First-principles data

Compound; Space group; System; observed; Method; Volume [Å³/atom]
ordered MgAs0.5P3.5; P1, no. 1; -; -; PET-OMAD-S (machine-learned potential); 20
TiMoSi4; P4/mmm, no. 123; -; -; WC; 14
NaLiAg2HfS4; P-42m, no. 111; -; -; SCAN; 24
InScAl6N8; P3m1, no. 156; -; -; r2SCAN+SOC; 11
NbCu2Al3; P4/mmm, no. 123; -; -; PET-OMAD-S (machine-learned potential); 14
Li2O; Fm-3m; -4.5% biaxial strain in the (110) plane; unstrained Li2O (Fm-3m): volume 8.19 Å³/atom (diffraction); PBEsol; 7
TiSnO4; I4_1/amd, no. 141; -; -; PET-MAD-S 1.6 (machine-learned potential); 12
MgLi2SnTe4; I-4, no. 82; under 3 GPa pressure; -; PBEsol; 29
LiIrSe2; P-3m1, no. 164; -; -; r2SCAN; 18
Ta9Sn2Pb; C2/m, no. 12; ε_biax = -2.4% in the (100) plane; -; r2SCAN; 18
A15 V3As; -; -; -; HSE06; 13
Ca2Tl3Al; Cm, no. 8; -; -; r2SCAN+SOC; 27